DFT results

In experiments on unstrained ZrO2 (monoclinic, P21/c), the smallest direct gap is 5.3 eV (electron energy loss spectroscopy). At the EV93 level, orthorhombic-I zirconium dioxide in No. 61 (+3% shear deformation between [010] and [001]) shows a calculated smallest direct gap of 4.039 eV.

According to HSE06 hybrid DFT, Al3GaP4S12Se4 in P1 (+1% biaxial strain in the (001) plane, other dimensions held) has a calculated band gap of 3.16 eV.

According to DFT (PBEsol), the cesium cobalt oxide CsCoO2 in No. 227 has a calculated band gap of 0.00 eV.

At the r2SCAN meta-GGA level, Sn3As2Se6 in No. 162 shows a calculated band gap of 0.00 eV.

According to PET-MAD-S 1.6 (machine-learned potential), Mg3Pd4Ga2 intermetallic in No. 164 has a lowest optical phonon at the zone centre (negative if imaginary) of 68.12 cm⁻¹.

According to PET-OMat-S (machine-learned potential), CrP2 in P63/mmc has an elastic constant C44 of 108.5 GPa, a Poisson's ratio (Hill average) of 0.267, a longitudinal speed of sound in a polycrystal of 7.110 km/s, a transverse speed of sound in a polycrystal of 4.010 km/s and an elastic Debye temperature of 545.1 K.

At the r2SCAN meta-GGA level, Cr4Al23 intermetallic in No. 194 shows a lowest optical phonon at the zone centre (negative if imaginary) of 72.57 cm⁻¹.

At the r2SCAN meta-GGA level, lithium orthovanadate in No. 13 (-3% [010] uniaxial strain) shows a hole mass (harmonic mean over directions) of 1.505 m_e, an energy relative to the unstrained cell of 4.918 meV/atom and a uniaxial stress, positive in tension of -6.085 GPa.

At the rev-vdW-DF2 level, VTi2S2Se4 in P3m1 shows a net moment of 0.07 μB/atom.

According to HSE06 hybrid DFT, LaAg5Se4 in C2/m (-1.6% biaxial strain in the (100) plane) has a calculated smallest direct gap of 0.465 eV.

According to HSE12, ScSbS in P4/nmm (+4.5% uniaxial strain along [001]) has a density of states within about 0.2 eV of the Fermi level of 0.070 states/eV per atom.

At the r2SCAN meta-GGA level, the indium aluminum oxide InAlO3 in No. 161 (biaxially strained by -1.5% in the (0001) plane, cell otherwise fixed) shows a lowest optical phonon at the zone centre (negative if imaginary) of 155.1 cm⁻¹, a mean electronic relative permittivity of 3.796, a long-wavelength refractive index (mean over directions) of 1.948 and a birefringence (extraordinary less ordinary index) of -0.053.

According to MS2, Ni6BBi2 in Fm-3m (+1% uniaxial strain along [110]) has a density of states within about 0.2 eV of the Fermi level of 0.808 states/eV per atom.

According to DFT (PBEsol), Ga4InAlCu2La2 in No. 25 (lattice parameters set to La2Au2AlInGa4 values) has a calculated band gap of 0.00 eV.

According to DFT (PBEsol), the strontium lead telluride SrPbTe2 in No. 123 (lattice parameters set to CaPbTe2 values) has a mean distance to the nearest neighbour of 3.189 Å and a mean distance from the Sr site to its 6 nearest neighbours of 3.194 Å.

At the DFT-LDA level, the sodium actinium ruthenium selenide NaAc2RuSe6 in No. 225 (remark: not the ground state) shows a net moment of 0.14 μB/atom.

At the r2SCAN+D3(BJ) level, HgCl in I4/mmm shows a hole mass (harmonic mean over directions) of 1.228 m_e.

At the DFT (PBEsol) level, WV4C4O in No. 166 shows a volume of 9.2 Å³/atom.

According to r2SCAN meta-GGA, SrEuHg4Sn4 intermetallic in No. 99 has a net moment of 0.70 μB/atom.

At the HSE06+D3 level, C16H28CuN2O2 in No. 15 (biaxially strained by -1.5% in the (100) plane) shows a calculated band gap of 2.85 eV.

At the WC level, CsH in Pm-3m (+1% biaxial strain in the (111) plane) shows a mean electron mass of 0.39 m_e.

According to DFT (PBEsol), Pd6AuAg intermetallic in No. 123 (lattice parameters set to Pd6AuCu values) has an elastic constant C44 of 102.9 GPa, a Poisson's ratio (Hill average) of 0.364, a longitudinal speed of sound in a polycrystal of 4.917 km/s, a transverse speed of sound in a polycrystal of 2.271 km/s and an elastic Debye temperature of 312.6 K.

At the HSE06+D3(BJ) level, carbon diselenide in No. 62 shows a mean electron mass of 1.19 m_e.

According to DFT (PBEsol), PtFe4Ni3 intermetallic in No. 5 (+1.5% [100] uniaxial strain) has a longest distance from Pt to its first shell of neighbours of 2.586 Å and a mean transverse strain of -0.458 %.